First-principles data

r2SCAN+rVV10 predicts that Y4Ba3O9 (space group R-3, No. 148) has a compression modulus of 116 GPa.
r2SCANh gives Cu16CaBa7O16 (space group I-42m, No. 121) a calculated bandgap energy of 2.38 eV.
DFT-r2SCAN gives the (103) surface of ThPt2Si2 (space group P4/nmm) an E_surf of 1.58 J m⁻².
RPBE predicts that a Ni7P4(10-11) slab (space group P-6m2, No. 187) has an energy of carbon adsorption with the revised Perdew–Burke–Ernzerhof (RPBE) functional of 2.916 eV, a RPBE-calculated adsorption energy E_ads for CH3 of 0.20 eV and a relative adsorption energy Ead(C) − Ead(CH3) at the RPBE level of 2.71 eV.
derived from HSE06, and from the study of doping limits (r2SCAN, against HSE06's band edges) gives BeCd3S4 (space group I-42m, No. 121) a Fermi energy range ΔEF between the two doping limits of 2.96 eV.
r2SCAN+rVV10 predicts that La4AuTe3 (space group Cmmm) has a volume per atom of 33.0 Å³ per atom.
the study of a defect (r2SCAN+rVV10, against HSE06's band edges) gives Ti replacing Ge (Ti_Ge) in HgAg2GeSe2S2 (space group C2, No. 5) a formation energy of the defect with the Fermi level at mid-gap, under growth conditions that favour it of 0.82 eV.
DFT-r2SCAN gives the (210) surface of Sc3HgN (space group Pm-3m) an E_surf of 1.93 J m⁻².
DFT-r2SCAN predicts that a Th2CN4(01-11) slab (space group P-3m1, No. 164) has an E_surf of 0.79 J m⁻².
r2SCAN+rVV10 gives K3Nb(O2)4 (space group I-42m) a contribution of {001} to the surface area of the equilibrium crystal shape (ECS) of 7.8 %.
DFT-r2SCAN gives an indium antimonate(11-1) slab (space group P2/c, No. 13) an E_surf of 1.14 J m⁻².
DFT-r2SCAN gives In3AsO7 (space group C2221, No. 20) an electronic contribution to the dielectric constant from r2SCAN of 4.41.
DFT-PBEsol gives the (111) surface of VIr3 (space group Pm-3m) a work function of 5.46 eV.
DFT-r2SCAN gives the (11-20) surface of PrMg2Ni8Pd (space group R-3m) an E_surf of 1.80 J m⁻².
DFT-r2SCAN gives a CdLu2O4(310) slab (space group Fd-3m, No. 227) an E_surf of 1.44 J m⁻².
G₀W₀@r2SCAN (with r2SCAN's spin-orbit coupling added) gives In2BaP2 (space group P21/m, No. 11) a calculated direct bandgap Eg,dir (G0W0 with SOC) of 1.02 eV and a calculated direct QP gap minus fundamental QP gap (G_0W_0, SOC included) of 0.00 eV.
r2SCAN+rVV10 predicts that La3BaTe4 (space group Cmmm, No. 65) has an elongation of the equilibrium morphology of 1.02, a Wulff shape flatness of 1.013, a Wulff-shape surface energy Σγ_hkl A_hkl/ΣA_hkl of 0.54 J m⁻², an energy of formation of a 5 nm nanocrystal of -1.698 eV/atom and an equilibrium morphology sphericity of 0.81.
DFT-r2SCAN predicts that the (11-20) surface of Ta2MnFe3 (space group P63/mmc) has an E_surf of 2.76 J m⁻².
DFT-r2SCAN predicts that NbLaNaKO5 (space group P4/nmm, No. 129) has a ρ_calc of 4.47 g/cm3, an E_compound − E_competing phases of -23 meV/atom and an energy of cohesion of 5.87 eV/atom.
r2SCAN+rVV10 predicts that BiZr4Te3 (space group P-6m2) has a rigidity modulus of 66 GPa and an E of 163 GPa.
DFT-r2SCAN predicts that RhMgO3 (space group P21/m, No. 11) has a ρ_calc of 5.45 g/cm3, an E_compound − E_competing phases of 103 meV/atom, an energy of cohesion of 4.79 eV/atom and a density of states at the Fermi energy of 0.12 per eV per atom.
Measurements on BaSiO3 (P212121) find a formation enthalpy of -1623 kJ/mol (tabulated standard value). r2SCAN+rVV10 gives barium metasilicate (space group P21/c, No. 14) a ΔHf of -3.27 eV/atom.
DFT-r2SCAN gives ZnCaSi (space group P63/mmc, No. 194) a ρ_calc of 3.51 g/cm3, an E_compound − E_competing phases of -55 meV/atom, an energy of cohesion of 3.27 eV/atom and a density of states at the Fermi energy of 0.14 per eV per atom.
the study of a defect (r2SCAN+rVV10, along one configuration coordinate) predicts that O replacing F (O_F) in trithiazyl trifluoride (space group R-3, No. 148) has a defect luminescence FWHM at 300 K of 0.69 eV and a Huang-Rhys factor of the defect of 10.8.